Simulation summary

Calculations on nickel (Ni) with DFT (PBE) yield a calculated density of 8.950 g/cm³, a mean nearest-neighbour distance of 2.488 Å, a lattice parameter a of 3.518 Å and a mean Ni-site bond distance (CN = 12) of 2.488 Å. When Ni (Fm-3m) is measured, the density is 8.9 g/cm³ (fibre) and a = 3.52 Å.
With r2SCAN meta-GGA, we obtain for CsCl-type PdAl (at 20 GPa) (remark: without LO-TO splitting) a maximum zone-center phonon frequency (no LO-TO splitting) of 298 cm⁻¹.
With PBE+D3(BJ), we obtain for potassium lanthanum fluoride (KLaF4) [P-6m2] a formation energy per atom of -3.84 eV per atom.
Calculations on dicalcium germanide (Ca2Ge) [Fm-3m] (+4.5% biaxial strain in the (001) plane) with DFT (PBE) yield a calculated minimum vertical band gap of 0.515 eV.
Calculations on YScAlN3 [P3m1] (-1.2% uniaxial strain along [1-100]) with PET-OMAD-S (machine-learned potential) yield an E(ε) − E(0) of 1.460 meV atom⁻¹ and a uniaxial stress (tension positive) of -3.601 GPa.
Calculations on Nb2TiC3 [P-3m1] with PET-MAD-S 1.6 (machine-learned potential) yield a lowest Γ-point phonon frequency excluding acoustic modes (imaginary reported as negative) of 121.7 cm⁻¹.
Calculations on D022 niobium trialuminide [I4/mmm] (at 6 GPa) with DFT (PBE) yield an average DOS within approximately ±0.2 eV of the Fermi level of 0.129 states/eV per atom, a direction-averaged ωp of 1.671 eV, a bare in-plane plasma frequency ωp,ab of 1.638 eV, a ħω_p,c of 1.734 eV, a bulk resistivity × MFP, directional mean of 74.86 10⁻¹⁶ Ω m² and a ρλ perpendicular to the c-axis of 77.91 10⁻¹⁶ Ω m².
Calculations on RbMgScN2 [P-4m2] with DFT (PBE) yield a mean atomic volume of 20.5 A^3/atom.
Calculations on ordered Ta0.5Nb0.5C [P-6m2] (P-6m2 order with 62% unlike pairs) with PET-OMAD-S (machine-learned potential) yield an energy per atom referenced to the P-6m2-ordered phase with 25% unlike pairs of 0.144 meV atom⁻¹.
With rev-vdW-DF2, we obtain for lead(II) sulfide (PbS) [Immm] (on the lattice of SnS) a mean nearest-neighbour distance of 2.848 Å and a mean Pb-site bond distance (CN = 3) of 2.884 Å.
With MACE-MPA-0 (machine-learned potential), we obtain for Ta3Nb4P7 [C2/m] a mean atomic volume of 15.7 A^3/atom.
With PBE0@PBE, we obtain for an atomically thin sheet of ordered Sn0.5Ge0.5Se an ionisation energy of 5.36 eV.
With PET-OMat-S (machine-learned potential), we obtain for VNiSi [F-43m] (on the lattice of TaNiSi) a GH of 58.70 GPa, a Young's modulus (Voigt–Reuss–Hill average) of 146.4 GPa, an elastic stiffness constant C11 of 156.2 GPa, an elastic stiffness constant C12 of 66.78 GPa, an elastic stiffness constant C44 of 70.42 GPa and a Poisson's ratio (Voigt–Reuss–Hill average) of 0.247.
Calculations on ordered Na0.5Li0.5S [P3m1] (-1.5% biaxial strain in the (0001) plane) with HSE06@PBE yield a calculated minimum vertical band gap of 2.154 eV.
Calculations on InPS4 [I-4] with MACE-MPA-0 (machine-learned potential) yield a mean atomic volume of 25.5 A^3/atom. Measurements on it find a volume of 23.87 Å³/atom (diffraction).
With DFT (PBEsol), we obtain for LaLuSi2O7 [C2] a mean La-site bond distance (CN = 6) of 2.420 Å.